DFT results

Formula & Symmetry & Case & experiment & Theory & Remark & Calculated band gap [eV] \\
\hline
cubic magnesium peroxide & - & -3% biaxial strain in the (001) plane, other dimensions held & MgO2 (Pa-3): optical gap 4.41 eV (nanostructure, UV-Vis absorption) & evGW0@PBEsol & - & 8.19 \\
tetragonal HfSnO$_{4}$ (hafnium tin oxide) & I-4m2 & +1.6% biaxial strain in the (110) plane & - & M08-SO & - & 7.54 \\
zinc-blende cadmium telluride & - & +2.25% shear strain between [001] and [110] & unstrained CdTe (zincblende, F-43m): band gap 1.49 eV (298 K, direct) & r2SCANh & - & 1.58 \\
monoclinic InCuMgTe$_{2}$S & Cm & - & - & HISS & - & 1.07 \\
K2HfNbO6 & Fm-3m & - & - & DFT (PBEsol) & - & 0.00 \\
rhombohedral InGeTe$_{2}$ & R-3m & +1% uniaxial strain along [1-100], other dimensions held & - & DFT (LDA) & - & 0.00 \\
Fe2P-type NiCoP & - & - & - & DFT (r2SCAN) & - & 0.00 \\
rhombohedral Ba$_{3}$NiO$_{4}$ (barium nickel oxide) & R-3c & +2.4% uniaxial strain along [11-20], other dimensions held & - & hybrid DFT (HSE06) & - & 3.54 \\
trigonal SrCa$_{2}$As$_{2}$ (strontium calcium arsenide) & P-3m1 & - & - & DFT (r2SCAN) & - & 1.90 \\
orthorhombic Sn$_{2}$Ge$_{4}$SiC & Fmm2 & - & - & HSE03 & - & 0.00 \\
monoclinic AlNbO$_{4}$ (aluminum niobate) & P2/c & - & - & r2SCAN+D3(BJ) & - & 3.72 \\
monoclinic BeBaGeO$_{4}$ & Cm & - & - & DFT (r2SCAN) & - & 4.63 \\
tetragonal intermetallic RuAu & P4/nmm & - & - & HISS & - & 0.00 \\
cubic intermetallic ScCuIn & F-43m & - & - & hybrid DFT (HSE06) & - & 0.00 \\
tetragonal intermetallic ScNb$_{2}$Mg & P4/mmm & - & - & PBEsol+DMFT & - & 0.00 \\
tetragonal ZnMgTi$_{2}$Sc$_{4}$N$_{2}$ & I4/mmm & - & - & PBEsol+SOC & - & 0.00 \\
Ag4Ti2SeSTe4 & No. 8 & - & - & hybrid DFT (HSE06) & - & 0.87 \\
tetragonal AlBN$_{2}$ & P-4m2 & +0.75% shear strain between [100] and [001] & - & hybrid DFT (HSE06) & - & 4.45 \\
MoPdNi2Ge2 & P4mm & -1.5% uniaxial strain along [001] & - & hybrid DFT (HSE06) & - & 0.00 \\
CaCdSn & P63mc & on the lattice of SrCdSn & - & rMS-RPBEl & - & 0.00 \\
tetragonal NbTi$_{3}$CN$_{3}$ & P4/mmm & - & - & hybrid DFT (HSE06) & - & 0.00 \\
antiperovskite SnSr$_{3}$O & - & -2.4% biaxial strain in the (001) plane & - & DFT (LDA) & - & 0.00 \\
orthorhombic intermetallic MnFe$_{2}$ & Cmcm & -2.4% biaxial strain in the (100) plane & - & DFT (LDA) & - & 0.00 \\
CrW2Ni9 & P-3m1 & - & - & PBEsol+DMFT & - & 0.00 \\
orthorhombic Fr$_{4}$AgBr$_{3}$ (francium silver bromide) & Cmmm & - & - & r2SCANh & - & 2.54 \\
Lu2Si2O7 & Fd-3m & - & Lu2Si2O7 (C2/m): optical gap 7.15 eV (10 K, exciton peak in synchrotron VUV luminescence excitation) & DFT (LDA) & - & 4.96 \\
In3AlS6 & Cm & at 6 GPa & - & DD-RSH-CAM & doubtful: the cell's symmetry or starting geometry may have kept it from a lower structure & 1.34 \\
orthorhombic Hf$_{3}$NbN$_{4}$ (hafnium niobium nitride) & Pmmm & - & - & hybrid DFT (HSE06) & - & 0.00 \\
BaRuN & P42/mmc & - & - & r2SCAN+SOC & - & 0.00 \\
rhombohedral AgTaO$_{3}$ (silver tantalate) & R-3c & - & - & hybrid DFT (HSE06) & - & 2.95 \\
trigonal Hf$_{2}$N$_{2}$S & P-3m1 & +2.25% uniaxial strain along [0001] & - & AM05 & - & 0.82 \\
cubic MgTiF$_{6}$ (magnesium hexafluorotitanate) & Fm-3m & - & - & GW (G0W0@r2SCAN) & - & 9.00 \\